When ScInN2 [R-3m] is calculated with PBEsol, the calculated lowest direct bandgap is 1.339 eV.
We ran GW (G0W0@PBE) on SbB2N3 [P6_3/mcm, No. 193] and found that its calculated lowest direct bandgap is 0.967 eV.
When CdVBiO6 [P-1] (on the lattice of CdTaVO6) is calculated with LDA, the calculated lowest direct bandgap is 0.639 eV.
Measurements on BN (hexagonal (layered), P63/mmc) find a smallest direct gap of 6.42 eV (film, 300 K, photocurrent excitation spectroscopy). When rocksalt boron nitride is calculated with non-SCC DFTB+LJ (tight binding), the calculated lowest direct bandgap is 5.544 eV.
In experiments on ScNbO4 (monoclinic wolframite-type, P2/c), the band gap is 4.8 eV (powder, UV-vis diffuse reflectance). We ran PBE on scandium niobate [P2_1, No. 4] and found that its calculated lowest direct bandgap is 2.705 eV.
Experiment gives MgBr2 (P-3m1) a band gap of 8.2 eV. When magnesium bromide [P4_2/mnm, No. 136] is calculated with LDA (VWN), the calculated lowest direct bandgap is 2.931 eV.
We ran HSE06 on HfAsI [P3m1, No. 156] (-1% biaxial strain parallel to (0001)) and found that its calculated lowest direct bandgap is 2.542 eV.
We ran LAK on CaGa2As2 [R-3m, No. 166] (constrained to the CaGa2Sb2 lattice) (remark: doubtful: the gap is so narrow that the bands may be crossed or inverted) and found that its calculated lowest direct bandgap is 0.388 eV.
Measurements on unstrained GaP (F-43m) find a smallest direct gap of 2.77 eV (E0 transition). When gallium phosphide (-1% biaxial strain parallel to (110)) is calculated with GLLB-SC, the calculated lowest direct bandgap is 3.029 eV.
We ran HSE06@PBE on ordered PbMgS1.5Se0.5 [P3m1, No. 156] and found that its calculated lowest direct bandgap is 2.415 eV.
When elpasolite-type Cs2AgInF6 (uniaxially strained by +3% along [001], zero transverse strain) is calculated with PBEsol, the calculated lowest direct bandgap is 1.859 eV.
When Pb6SSe2Te3 [C2/m, No. 12] (+1.2% biaxial strain parallel to (001)) is calculated with LDA, the calculated lowest direct bandgap is 0.412 eV.
We ran HSEsol on ordered Zn0.5Cd0.5Se0.5Te0.5 [Pmm2, No. 25] (+2% [010] uniaxial strain) and found that its calculated lowest direct bandgap is 1.407 eV.
When Ga2AlN3 (alloy, P63mc) is measured, the band gap is 4.09 eV (film, photoluminescence peak). We ran HSE06@PBE on Ga2AlN3 [P3m1, No. 156] (-0.75% biaxial strain parallel to (0001)) and found that its calculated lowest direct bandgap is 3.730 eV.
We ran PBE0@PBE on GaAlSb2 [R3m] and found that its calculated lowest direct bandgap is 1.449 eV.
When ScInO3 [R32, No. 155] (+0.5% [1-100] uniaxial strain) is calculated with PBEsol, the calculated lowest direct bandgap is 3.085 eV.